Calculated properties

Crystal	Space group	Case	Method	Result	measured
NbWS2Te2	P3m1	+2.4% uniaxial strain along [1-100]	PBE+D3(BJ)	a-axis length 3.444 Å; c lattice constant 12.80 Å; theoretical density 7.635 g/cm^3; mean nearest-neighbor separation 2.543 Å; distance from tungsten to the closest atom in its first coordination shell 2.438 Å; distance from W to its farthest first-shell neighbor 2.741 Å	-
SrAl2ZrO6	#123	at a pressure of 6 GPa	r2SCAN	a-axis length 3.652 Å; c lattice constant 7.308 Å; theoretical density 5.603 g/cm^3; mean nearest-neighbor separation 1.963 Å; distance from aluminum to the closest atom in its first coordination shell 1.808 Å; distance from Al to its farthest first-shell neighbor 1.846 Å	-
NbPtSe4	#10	-	r2SCAN+D3(BJ)	a-axis length 5.901 Å; lattice parameter b 3.641 Å; c lattice constant 6.265 Å; theoretical density 7.450 g/cm^3; mean nearest-neighbor separation 2.545 Å; β (conventional cell) 90.53 deg	-
BiSb3Te6	Pm	-1% uniaxial strain along [010]	PBE+D3(BJ)	a-axis length 7.476 Å; lattice parameter b 4.256 Å; c lattice constant 10.35 Å; theoretical density 6.970 g/cm^3; mean nearest-neighbor separation 3.028 Å; distance from antimony to the closest atom in its first coordination shell 2.978 Å	-
HfSSe	#156	-1% (0001) biaxial strain	PBE+D3(BJ)	a-axis length 3.619 Å; c lattice constant 5.947 Å; theoretical density 7.126 g/cm^3; mean nearest-neighbor separation 2.571 Å; distance from selenium to the closest atom in its first coordination shell 2.660 Å; distance from Se to its farthest first-shell neighbor 2.660 Å	-
Mg2Ni3P	#166	+1.5% strain applied along the [0001] axis	PBE	a-axis length 4.970 Å; c lattice constant 11.01 Å; theoretical density 5.406 g/cm^3; mean nearest-neighbor separation 2.453 Å; distance from phosphorus to the closest atom in its first coordination shell 2.330 Å; distance from P to its farthest first-shell neighbor 2.330 Å	unstrained Mg2Ni3P (R-3m): a = 4.971, c = 10.961 Å (X-ray diffraction)
Sn3CdO4	C2/m	+3.6% biaxial strain in the (001) plane	rev-vdW-DF2	a-axis length 5.071 Å; lattice parameter b 4.800 Å; c lattice constant 22.56 Å; theoretical density 6.457 g/cm^3; mean nearest-neighbor separation 2.185 Å; distance from tin to the closest atom in its first coordination shell 2.144 Å	-
Ta2Co5Ga2Ge3	#63	-	PBE	a-axis length 5.366 Å; lattice parameter b 10.10 Å; c lattice constant 12.54 Å	-